DFT results

Calculations on CuSbF4 (Cmmm) with SevenNet-l3i5 (machine-learned potential) yield a lowest zone-center optical phonon frequency (negative if imaginary) of -170.4 cm^-1. With DFT-LDA, we obtain for AlInNBr (R3m) a density of electronic states g(E) within roughly 0.2 eV on either side of the Fermi level of 0.211 states/eV per atom and a mean magnitude of the group velocity on the Fermi surface of 5.356 10⁵ m/s. Calculations on a nanosheet of Ga2TeSe (uniaxial strain of -1% parallel to the shortest primitive vector) with GGA-PBE yield a lowest zone-center optical phonon frequency (negative if imaginary) of 47.54 cm^-1. Calculations on W2MoS9 (Cmmm) with GFN1-xTB (tight binding) yield a density of electronic states g(E) within roughly 0.4 eV on either side of the Fermi level of 0.311 states/eV per atom. Calculations on NbZrCN (R3m) with revTPSS yield a density of electronic states g(E) within roughly 0.2 eV on either side of the Fermi level of 0.322 states/eV per atom and a mean magnitude of the group velocity on the Fermi surface of 6.857 10⁵ m/s. With DFT-LDA, we obtain for Fe2BiScO6 (R3) (antiferromagnetic order between adjacent (0001) planes) a net magnetization of 0.00 μ_B/atom. Calculations on Ga2Cd3Ni3Fe2 (Cmcm) with GGA-PBE yield an E_f of -0.02 eV/atom. Experiment gives TiO2 (anatase, I41/amd) a smallest direct gap of 3.5 eV. Calculations on TiO2 (P3121) with HSE yield a calculated min. direct gap of 4.960 eV. Calculations on ReC2 (P63/mmc) (cell parameters taken from ReB2) with r²SCAN yield a mean NN distance of 1.983 angstrom and a ⟨dNN⟩ (C site, 3-fold coordination) of 1.860 angstrom. With GLLB-SC, we obtain for SnSi4Ge5 (I-4) (ε_[001] = +0.8%, uniaxial) a hole effective mass (harmonic mean over directions) of 0.151 m_e. Calculations on ZnMnTe2 (Cm) with rev-vdW-DF2+U yield a net magnetization of 0.00 μ_B/atom. In the lab, unstrained FeNi3 (Cu3Au type, Pm-3m) shows a saturation moment per atom of 1.2 μB (0 K, ordered state). With GGA-PBE, we obtain for FeNi3 (R-3m) (+3% (0001) biaxial strain, out-of-plane dimension fixed) a net magnetization of 1.13 μ_B/atom. With PBEsol+D3(BJ), we obtain for AlGa2InO6 (R3) a me* of 0.25 m_e. With GGA-PBEsol, we obtain for CrWN2 (R-3m) (remark: not the ground state) a D_calc of 11.75 g/cm^3, a mean NN distance of 2.078 angstrom, an a-axis lattice constant of 2.912 angstrom, a cell length c of 15.23 angstrom and a ⟨dNN⟩ (W site, 6-fold coordination) of 2.167 angstrom. Calculations on Ge2CO6 (C222) with r2SCAN+D3(BJ) yield a me* of 0.47 m_e. As measured, CdS (greenockite, hexagonal, P63mc) has a density of 4.82 g/cm³. With PBE+D3(BJ), we obtain for CdS (P-6m2) a D_calc of 5.814 g/cm^3, a mean NN distance of 2.751 angstrom, an a-axis lattice constant of 3.731 angstrom, a cell length c of 3.422 angstrom and a d_min(Cd–any atom) of 2.751 angstrom. Calculations on Sr3Mn2O5Br2 (I4/mmm) with MACE-MPA-0 (machine-learned potential) (remark: doubtful: it relaxed to a cell whose proportions differ from the given one's by over 8%) yield a G_Hill of 17.53 GPa, a Hill Young's modulus EH of 44.13 GPa, a C11 of 115.6 GPa, a C12 of 51.54 GPa, a C13 of 8.30 GPa and a C33 of 19.42 GPa. Calculations on Ba2SrF6 (P-3m1) with HSE06@PBE yield a calculated min. direct gap of 8.947 eV. Calculations on Pb6S5Se (C2/m) (+3% (001) biaxial strain, out-of-plane dimension fixed) with revTPSS yield a calculated VBM–CBM gap of 0.45 eV. In the lab, Cu2O (Pn-3m) shows a band gap of 2.1 eV (cuprite). With HSE, we obtain for cuprite Cu2O a calculated min. direct gap of 2.070 eV. Calculations on GeSnO2 (P4mm) with DFT-LDA yield a volume of 15.1 Å3/atom. Calculations on CoPt (Pmma) with MACE-MPA-0 (machine-learned potential) yield a B0 of 229 GPa. Calculations on phenacite-type Ge3N4 with GGA-PBE yield a calculated VBM–CBM gap of 2.15 eV. As measured, unstrained TiBaO3 (P4mm) has a highest zone-centre phonon of 515 cm⁻¹ (single crystal, Raman). With rigid-ion Morse (force field), we obtain for tetragonal TiBaO3 (P4mm) (+3% (100) biaxial strain) (remark: doubtful; without LO-TO splitting) a highest-frequency Γ mode without LO–TO splitting of 649 cm^-1. In the lab, unstrained PbZrO3 (Pbam) shows a volume of 14.27 Å³/atom (100 K, diffraction). With PET-OMat-S (machine-learned potential), we obtain for PbZrO3 (Cmcm) (+0.8% uniaxial strain along [100]) a volume of 14.5 Å3/atom. With GFN1-xTB (tight binding), we obtain for Ti3HfO8 (P2/m) (-1.2% (001) biaxial strain) a calculated min. direct gap of 1.482 eV. With MACE-MPA-0 (machine-learned potential), we obtain for antiperovskite InLa3N (-2% (001) biaxial strain) a lowest zone-center optical phonon frequency (negative if imaginary) of 38.60 cm^-1. Calculations on AlGa2BP4 (Pm) with GGA-PBE yield a P-site bond distance averaged over the first neighbor shell of 2.253 angstrom. Experimentally, unstrained SiO2 (P3221) has a volume of 13.03 Å³/atom (diffraction). With rigid-ion Morse (force field), we obtain for low quartz (SiO2) (+1.5% (0001) biaxial strain) a volume of 13.0 Å3/atom. Calculations on Sn2NiCo2Eu (P-62m) with PBE+U yield a calculated Eg sampled on the k-grid (possibly larger than the full-zone gap, set to 0 when less than 0.1 eV) of 0.00 eV. With PET-OMat-S (machine-learned potential), we obtain for Pb4ReMnSr2 (I-4m2) (remark: doubtful: it relaxed to a cell whose proportions differ from the given one's by over 8%; without LO-TO splitting) a highest-frequency Γ mode without LO–TO splitting of 181 cm^-1. Calculations on PbGe4Se3Te2 (R3m) (+2.4% (0001) biaxial strain, out-of-plane dimension fixed) with r²SCAN yield a mean NN distance of 2.799 angstrom, a shortest Ge–X distance (X in the first shell) of 2.717 angstrom and a d_max from Ge to its first coordination shell of 3.306 angstrom.